Simulation summary

## alpha-MoTe2, (11-20) plane strained biaxially by +0.75%
r2SCAN+rVV10 results
orientationally averaged effective hole mass (harmonic average): 1.365 mₑ
energy relative to the unstrained structure: 0.792 meV/atom
average of the two in-plane principal stresses (tension taken as positive): 0.646 GPa

## PtAgCuAl [Pmmm], -1.6% biaxial strain in the (001) plane
SCAN results
computed Eg: 0.00 eV

## NbW3S5Te3 [P3m1], +3% biaxial strain in the (0001) plane
r2SCAN+D3(BJ) results
length of lattice vector a: 3.435 angstrom
c: 25.63 angstrom
ρ_calc: 7.530 g/cm³
average nearest-neighbor distance: 2.528 angstrom
min. W–1NN distance: 2.441 angstrom
longest W–neighbour distance in the first coordination sphere: 2.727 angstrom

## ordered IrSbSe0.25S0.75 [R3, No. 146]
HSE03 results
computed Eg: 1.94 eV

## Ba2BiTaO6 [C2/m], -4.5% uniaxial strain along [010]
HSE06 results
computed Eg: 3.19 eV
experimental value: Ba2BiTaO6 (R-3): band gap 3.2 eV (film, 40 nm, optical absorption)

## C12H12N2S2 [P-1, No. 2]
rVV10 results
remark: doubtful
me*: 2.00 mₑ

## PbHgS2 [P4/mmm, No. 123]
BEEF-vdW results
density of states within about 0.2 eV of the Fermi energy: 0.242 states/eV per atom
average Fermi velocity: 6.068 10⁵ m/s

## WRhNi2 [I4/mmm]
PET-OMat-S (machine-learned potential) results
V/N: 12.8 Å³ per atom

## B3N2P [Fmm2, No. 42], pressure: 3 GPa
r2SCAN+D3(BJ) results
length of lattice vector a: 2.694 angstrom
unit-cell parameter b: 6.613 angstrom
c: 14.35 angstrom
ρ_calc: 2.376 g/cm³
average nearest-neighbor distance: 1.504 angstrom
min. P–1NN distance: 1.741 angstrom

## PdGeF6 [R-3m, No. 166]
PBEsol results
remark: doubtful
me*: 1.01 mₑ

## ordered CsSrAs0.5Sb0.5 [P4mm, No. 99]
SevenNet-0 (machine-learned potential) results
remark: doubtful: it relaxed to a cell whose proportions differ from the given one's by over 8%
bulk modulus B0: 16 GPa

## ScAuGa [P-62m, No. 189]
r2SCAN results
V/N: 18.2 Å³ per atom

## Pb2SiC [R3m, No. 160]
WC results
density of states within about 0.2 eV of the Fermi energy: 0.323 states/eV per atom

## IrSF [P3m1, No. 156]
LDA results
V/N: 14.4 Å³ per atom

## HfSn2Se6 [C2/m, No. 12]
rev-vdW-DF2 results
formation energy from the elements: -0.63 eV per atom

## Ti4Pt5Al [P4/mmm, No. 123]
SG4 results
density of states within about 0.2 eV of the Fermi energy: 0.834 states/eV per atom

## AgCd2AlSe4 [I-42m]
LDA results
V/N: 25.1 Å³ per atom

## MgTiFe4 [F-43m, No. 216], ε_[111] = +1%, uniaxial
r2SCAN+rVV10 results
remark: doubtful
magnetic moment: 1.25 Bohr magnetons per atom

## RuN3O3I [P63mc, No. 186]
HSE06+D3 results
ρ_calc: 3.072 g/cm³
average nearest-neighbor distance: 1.426 angstrom
length of lattice vector a: 7.635 angstrom
c: 6.810 angstrom
average first-shell bond length around the I site: 2.686 angstrom

## MgTe [F-43m, No. 216], pressure: 1.5 GPa
WC results
orientationally averaged effective hole mass (harmonic average): 0.405 mₑ

## LaMgGa4 [P6/mmm, No. 191]
r2SCAN results
remark: doubtful
density of states within about 0.2 eV of the Fermi energy: 0.369 states/eV per atom

## Ag2Bi2ZrO4Se2 [I4/mmm, No. 139], (001) plane strained biaxially by +1.5%
BEEF-vdW results
remark: doubtful
orientationally averaged effective hole mass (harmonic average): 0.967 mₑ

## PuNTe [P4/nmm, No. 129], (001) plane strained biaxially by +2%
HSE06 results
computed Eg: 0.00 eV

## Mo3Pt4Co [Cmm2, No. 35]
r2SCAN results
V/N: 14.8 Å³ per atom

## TaMnRh6 [P4/mmm]
LDA results
magnetic moment: 0.33 Bohr magnetons per atom

## Dy6Al2O [Fm-3m, No. 225]
r2SCAN results
formation energy from the elements: -0.90 eV per atom

## Cs3RbRhO4 [Cm, No. 8]
M08-HX results
maximum site-projected spin moment: 1.929 Bohr magnetons

## Ta9Ir [C2/m, No. 12], ε_[010] = +1%, uniaxial
SevenNet-l3i5 (machine-learned potential) results
energy relative to the unstrained structure: 0.515 meV/atom
uniaxial stress σ (positive in tension): 0.929 GPa

## MgZn3Se4 [P-43m]
mBEEF results
V/N: 24.4 Å³ per atom

## CaRuPb2O6 [R-3, No. 148], under uniaxial strain of +4.5% in the [1-100] direction, other dimensions fixed
PBEsol results
magnetic moment: 0.16 Bohr magnetons per atom

## TiTaO4 [P21/c]
MS0 results
maximum site-projected spin moment: 0.835 Bohr magnetons

## PbCdZn2Se4 [P3m1]
vdW-DF-cx results
me*: 0.74 mₑ